Pb3(PO4)2 (C2/c): calculated and measured properties

### Formation energy
| source | value | notes |
|---|---|---|
| r2SCAN | -2.068 eV/atom | calculated |
| r²SCANh | -2.074 eV/atom | calculated |
| HSE06 | -1.945 eV/atom | calculated |
| expt. | -620.3 kcal/mol, or -2.069 eV/atom | formation enthalpy, single crystal, 298 K |
| expt. | -2594 kJ/mol, or -2.068 eV/atom | formation enthalpy, 298.15 K |

### Density
| source | value | notes |
|---|---|---|
| r²SCANh | 6.59 g/cm³ | calculated |
| HSE06 | 6.58 g/cm³ | calculated |
| r2SCAN | 6.8 g/cm³ | calculated |
| expt. | 7.43 g/cm³ | low-temperature monoclinic, single crystal, X-ray density |
| expt. | 7.38 g/cm³ | low-temperature monoclinic, single crystal, directly measured density |

### Volume
| source | value | notes |
|---|---|---|
| r2SCAN | 15.25 Å³/atom | calculated |
| HSE06 | 15.6 Å³/atom | calculated |
| r²SCANh | 15.24 Å³/atom | calculated |
| expt. | 13.93 Å³/atom | diffraction |
| expt. | 13.94 Å³/atom | 298 K, diffraction |
| expt. | 13.72 Å³/atom | diffraction |
| expt. | 13.90 Å³/atom | 298 K, diffraction |